At the r²SCAN level, an O interstitial defect (O$_{\mathrm{i}}$) in Ti$_4$GeN$_2$ (space group #63) shows an E$_{bind}$ (single O interstitial) of 2.79 eV, a volume occupied by a single inserted O atom of 8.2 Å^3 and a change in total magnetization of the cell upon insertion of one O atom of 0.00 μB. According to r2SCANh, Sr24HfSn3O32 (space group Pm-3m) has an average volume per atom of 17 A^3/atom. According to r²SCAN, Rb2Zn5As4 (space group Cmcm) has a ρ of 5.45 g cm⁻³, a formation energy ΔE$_{cp}$ relative to the most competing phases of 4 meV/atom and an energy of cohesion of 2.29 eV atom⁻¹. At the r2SCAN+D4 level, the (1 0 $\bar{1}$) surface of TiTe$_3$ (space group #11) shows a workfunction of 4.5 eV. According to r²SCAN, a neutral N-site vacancy (V$_{\mathrm{N}}$) in Hf$_3$AlN (space group #63) (in the nitrogen-rich limit) has a ΔE$_f$ of 4.7 eV. According to r²SCAN, the (013) surface of HfNiSi (space group Pnma) (no spin) has a workfunction of 4.2 eV. At the r2SCAN+U level, NiAsO$_3$ (space group #148) shows a ρ of 5.28 g cm⁻³ and a formation energy ΔE$_{cp}$ relative to the most competing phases of 350 meV/atom. According to HSE, inverse spinel Zn2SnO4 (space group Imma) has a calculated minimum direct band gap of 2.86 eV, a ρ of 6.39 g cm⁻³ and a formation energy ΔE$_{cp}$ relative to the most competing phases of 19 meV/atom. Measurements on Zn2SnO4 (spinel, Fd-3m) find a density of 6.393 g/cm³ (X-ray density). According to PBEsol ΔSCF, scaled to measurement, BaSnO$_2$ (space group #15) has an est. first 4f-to-5d transition energy of Ce(III) in absorption of 3.10 eV. According to r2SCAN+rVV10, HoCrO4 (space group I41/amd) (remark: 4f moments left out) has a net magnetic moment μ of 0.2 μB/atom. According to r²SCAN, the (0001) surface of NdPdSb (space group #194) has a workfunction of 2.0 eV. According to RPA, on RPBE's structures, the (0 1 0) surface of DyRhGe (space group #62) has a CO adsorption energy E$_{ads}$ calculated within the random-phase approximation (RPA) of -1.54 eV. According to r²SCAN, the (10-1) surface of Zr4Cu2In5 (space group P2/m) (remark: on (10−1), next to Zr) has a r2SCAN E$_{act}$ for H$_2$_ads dissociation of 0.25 eV and a H$_2$ dissociation TS energy (r2SCAN) of -0.15 eV. At the r2SCAN+rVV10 level, the (1 0 0) surface of CuAu-ordered Ga$_{0.5}$Al$_{0.5}$As (space group #115) shows a surface energy per unit area of 0.9 J m⁻². At the HSE level, Bi$_3$PdGe$_6$O$_{18}$ (space group #1) shows a calculated minimum direct band gap of 2.27 eV. At the r²SCAN level, the (0001) surface of CaIrF$_6$ (space group #148) (remark: perhaps lowered by a distortion) shows a surface energy per unit area of 0.5 J m⁻². According to r²SCAN, the (10$\bar{1}$1) surface of YGaTeO$_6$ (space group #163) (remark: may be polar) has a surface energy per unit area of 1.4 J m⁻². According to HSEsol, Sr$_{16}$BeZn$_7$P$_{16}$ (space group #1) has a net magnetic moment μ of 0.0 μB/atom. According to r²SCAN, Ta3Ir4Al (space group P4/mmm) has a net magnetic moment μ of 0.0 μB/atom. According to r²SCAN, Y$_3$Pt$_5$Cu$_2$ (space group #127) has an E$_{form}$ of -1.0 eV atom⁻¹. At the an optimally tuned hybrid with spin-orbit coupling level, Ag$_2$Te$_4$O$_{11}$ (space group #2) shows a calculated energy gap of 4.0 eV. According to r²SCAN, V$_8$C$_6$Br (space group #71) (nonmagnetic calculation) has an average volume per atom of 11 A^3/atom. According to r2SCAN+rVV10, the (01$\bar{1}$8) surface of KV$_2$Te$_3$ (space group #166) has a workfunction of 4.2 eV. At the r²SCAN level, Ba$_2$VS$_4$ (space group #11) (remark: the magnetic order is undecided) shows a maximum local moment m$_{max}$ of 0.85 μB and a J$_s$ of 0.06 T. According to r²SCAN, YScSe3 (space group Pnma) has a net magnetic moment μ of 0.0 μB/atom. According to r2SCAN+U, NiAlW2O8 (space group P1) has a maximum local moment m$_{max}$ of 1.66 μB, a J$_s$ of 0.00 T and a magnetic energy difference ΔE = E$_{other}$ − E$_{FM}$ (lowest-energy other order) of -38 meV per magnetic atom. At the r²SCAN level, Sc$_2$S (space group #194) shows a ⟨γ⟩_Wulff of 1.083 J m⁻², an area fraction of the dominant facet family in the Wulff shape of 43 %, a degree of flatness of the equilibrium particle shape of 1, an elongation of the equilibrium crystal habit of 1.15, a Wadell sphericity of the Wulff polyhedron of 0.94 and a formation energy at a particle size of 5 nm of -1.166 eV atom⁻¹. According to HSE, SrCaI4 (space group P2/m) has a calculated energy gap of 4.5 eV. At the r²SCAN level, Sc$_3$Zr$_2$N$_4$ (space group #12) shows a net magnetic moment μ of 0.0 μB/atom. At the r²SCAN level, YMn2Ge2 (space group I4/mmm) (no spin) shows a calculated energy gap of 0.0 eV. At the r²SCAN level, Ge$_3$As$_2$P (space group #12) shows a r2SCAN high-frequency relative permittivity of 10.20. At the r²SCAN level, BaTi$_4$O$_6$ (space group #123) shows an E$_{form}$ of -3.0 eV atom⁻¹.